Al7P3As2Sb2 (R3m); PBEsol (remark: doubtful: the gap is so narrow that the bands may be inverted); harmonic average of the effective mass of holes over crystal directions: 0.265 m_0
LaGeSn (I-4m2); PBE; density of states N(E) averaged over approximately E_F ± 0.2 eV: 0.442 states/eV per atom
InGaN2 (P4/mmm), at 20 GPa; TPSS (remark: doubtful); density of states N(E) averaged over approximately E_F ± 0.2 eV: 0.062 states/eV per atom
BaHg2Si2Se7 (Pc); r2SCAN (remark: doubtful: it includes the strain energy of another functional's geometry); ΔE_f: -0.68 eV per atom
MgCdS2 (R3m), +2% equibiaxial strain in (0001); r2SCAN; harmonic average of the effective mass of holes over crystal directions: 0.501 m_0; strain energy E_s: 5.899 meV atom⁻¹; half-trace of the in-plane stress tensor (compression negative): 2.047 GPa
AgGaOS (R3m); PBE; average volume per atom: 14.9 Å^3/atom
TaNBr (P-3m1); PBE+D3(BJ); density of states N(E) averaged over approximately E_F ± 0.4 eV: 0.523 states/eV per atom
BaLaCo2O6 (P4/mmm), -1% equibiaxial strain in (001); PBEsol (remark: doubtful); magnetic moment per atom: 0.43 μB/atom [observed: unstrained Ba0.5La0.5CoO3 (P4/mmm): saturation moment per atom = 0.4 μB (5 K, SQUID magnetometry)]
Zr3TiO8 (R-3m); PBEsol; length of lattice vector a: 3.554 Å; cell parameter along the c axis: 34.28 Å; theoretical density: 5.970 g/cm3; nearest-neighbor distance averaged over all atoms: 2.127 Å
AgTaO3 (R-3c), +4.5% uniaxial strain along [1-100], other dimensions held; LDA (remark: doubtful); electron effective mass m*: 0.44 m_0
Ga5AlN6 (P31m); PBE; length of lattice vector a: 5.547 Å; cell parameter along the c axis: 5.211 Å; theoretical density: 5.497 g/cm3; nearest-neighbor distance averaged over all atoms: 1.940 Å
GeSiC2 (P-4m2), -2.25% biaxial strain in the (001) plane; GFN1-xTB (tight binding); harmonic average of the effective mass of holes over crystal directions: 0.677 m_0; strain energy E_s: 12.40 meV atom⁻¹; half-trace of the in-plane stress tensor (compression negative): -7.646 GPa
cubic BaSnO3 (Pm-3m), initialized in the R3m phase; MACE-MPA-0 (machine-learned potential); average volume per atom: 14.7 Å^3/atom [observed: volume = 13.87 Å³/atom (diffraction)]
GaAlAs2 (P-4m2), -1.5% equibiaxial strain in (001); GW (G₀W₀@PBE); computed E_g (direct): 1.886 eV
CuAu-ordered InGaSb2, -1.5% equibiaxial strain in (110); PBE+D3; average volume per atom: 32.2 Å^3/atom
Tl3Al3P3SbAs2 (P31m), at 8 GPa; PBEsol; computed E_g (direct): 0.457 eV
antifluorite Li2Se; SevenNet-l3i5 (machine-learned potential); average volume per atom: 18.6 Å^3/atom [observed: volume = 18.05 Å³/atom (diffraction)]
In2GaAlN4 (Pm); PBEsol; average volume per atom: 13.1 Å^3/atom
HfTiPtSe6 (P3m1); AM05; density of states N(E) averaged over approximately E_F ± 0.2 eV: 0.232 states/eV per atom
In2GaAlO4 (P-3m1); SevenNet-l3i5 (machine-learned potential); G_Hill: 59.41 GPa; isotropic Young's modulus in the Voigt–Reuss–Hill (VRH) scheme: 151.6 GPa; elastic stiffness constant C11: 217.9 GPa; elastic stiffness constant C12: 83.98 GPa; elastic stiffness constant C13: 0.42 GPa; elastic stiffness constant C33: 420.8 GPa
PbCdSeTe (P3m1); PBE; computed E_g (direct): 1.255 eV
HfGeTi2O8 (Pmm2), -1% equibiaxial strain in (001); r2SCAN+rVV10; harmonic average of the effective mass of holes over crystal directions: 2.235 m_0; strain energy E_s: 2.824 meV atom⁻¹; half-trace of the in-plane stress tensor (compression negative): -4.147 GPa
zinc-blende HfN, +1% equibiaxial strain in (110); PBEsol; density of states N(E) averaged over approximately E_F ± 0.2 eV: 0.323 states/eV per atom; mean magnitude of the group velocity on the Fermi surface: 7.419 10⁵ m/s; strain energy E_s: 2.835 meV atom⁻¹; half-trace of the in-plane stress tensor (compression negative): 3.435 GPa
MnCoNi6 (P4/mmm), -0.8% equibiaxial strain in (001); MEAM (force field); strain energy E_s: 1.040 meV atom⁻¹; half-trace of the in-plane stress tensor (compression negative): -1.898 GPa
PtCu2 (C2/m); EAM (force field); average volume per atom: 12.2 Å^3/atom
NiAs2 (Fm-3m), +1.5% axial strain in the [110] direction; LDA; density of states N(E) averaged over approximately E_F ± 0.2 eV: 0.304 states/eV per atom; mean magnitude of the group velocity on the Fermi surface: 5.523 10⁵ m/s
CuInOS (Pmm2), lattice parameters set to NaInOS values; PBE; nearest-neighbor distance averaged over all atoms: 2.199 Å; mean distance between the copper site and the 2 closest atoms: 2.273 Å
In3GaP4 (P-43m); PBE+D3; computed E_g (direct): 0.764 eV [observed: In0.75Ga0.25P (P63mc): band gap = 1.6 eV (nanostructure, 10 K, photoluminescence assigned to band-to-band emission)]
rhombohedral Bi2Se3 (R-3m), pressure: 6 GPa; MACE-MPA-0+D3(BJ) (machine-learned potential) (remark: without LO-TO splitting); highest phonon wavenumber at q = 0 (without LO–TO splitting): 214 cm^-1 [observed: Bi2Se3 (rhombohedral tetradymite, R-3m) at ambient pressure: highest zone-centre phonon = 178.2 cm⁻¹ (single crystal, 10 K, Raman scattering)]
YScSi2O7 (C2), +1.2% equibiaxial strain in (001); PBEsol; electron effective mass m*: 1.86 m_0
Pb2ZrSnO6 (P4/mmm); PBEsol; computed E_gap: 2.33 eV
wurtzite InAs; GFN1-xTB (tight binding); average volume per atom: 28.1 Å^3/atom [observed: InAs (F-43m): volume = 27.79 Å³/atom (diffraction)]